* B2 AuCd, +1% equibiaxial strain in (110): LDA DOS within ~0.2 eV of EF 0.234 states/eV per atom, mean carrier speed at the Fermi energy 15.56 10⁵ m/s, total energy per atom referenced to zero strain 2.053 meV/atom, ⟨σ∥⟩ (tension positive) 2.143 GPa
* rock-salt RbBr (Fm-3m): GW (G₀W₀@PBE) theoretical Eg (direct) 7.003 eV; vs experiment: band gap 7.4 eV (rocksalt)
* Cr2FeCoO6 (R3), -0.5% equibiaxial strain in (11-20): PBEsol net magnetic moment μ 1.04 μ_B/atom
* tungsten(IV) selenide (WSe2), sheet: HSE06 theoretical energy gap 2.01 eV
* ZrTi2N3 (P-3m1), -3% equibiaxial strain in (10-10): PBEsol c-axis lattice parameter 7.266 angstrom, D_calc 6.499 g/cm^3, mean distance to the closest neighbouring atom 2.106 angstrom, shortest N–neighbor distance in the first coordination shell 2.086 angstrom, maximum first-shell N–neighbour separation r_max 2.226 angstrom, strain perpendicular to the (10-10) plane 2.185 %
* CoSn (Pm-3m): WC net magnetic moment μ 0.30 μ_B/atom
* IrCo2CuAl2 (P-4m2): PBE net magnetic moment μ 0.56 μ_B/atom
* ordered Mg0.5Zn0.5Se (Cm), -1.6% equibiaxial strain in (100): r²SCAN unit-cell edge length a 7.227 angstrom, unit-cell parameter b 12.12 angstrom, c-axis lattice parameter 6.587 angstrom, D_calc 4.275 g/cm^3, mean distance to the closest neighbouring atom 2.469 angstrom, shortest Zn–neighbor distance in the first coordination shell 2.433 angstrom
* AlB7P8 (Imm2): PBE+D3(BJ) (remark: doubtful: the gap is so narrow that the bands may be crossed or inverted) theoretical Eg (direct) 0.511 eV
* ordered Hf0.25Zr0.75O2 (P1), -3% equibiaxial strain in (001): HSE06@PBE theoretical Eg (direct) 5.960 eV
* rutile (titanium(IV) oxide): PBE elastic constant C33 472.1 GPa, elastic constant C44 114.9 GPa, Poisson's ratio (Voigt–Reuss–Hill average) 0.276, polycrystalline longitudinal elastic wave velocity vl 9.231 km/s, polycrystalline shear wave velocity 5.132 km/s, Debye temperature ΘD from the average sound velocity 772.7 K; vs experiment: C33 484 GPa (rutile, single crystal, 298 K, adiabatic), C44 125 GPa (rutile, single crystal, 293 K), Poisson's ratio 0.29 (rutile, isotropic polycrystalline average), longitudinal speed of sound 9.21 km/s (rutile, isotropic polycrystalline average), transverse speed of sound 5.14 km/s (Voigt-Reuss-Hill average of measured elastic constants), Debye temperature 760 K (rutile)
* CaNiGeH (P4/nmm), -1% equibiaxial strain in (100): PBEsol DOS within ~0.2 eV of EF 0.357 states/eV per atom, total energy per atom referenced to zero strain 1.341 meV/atom, ⟨σ∥⟩ (tension positive) -1.290 GPa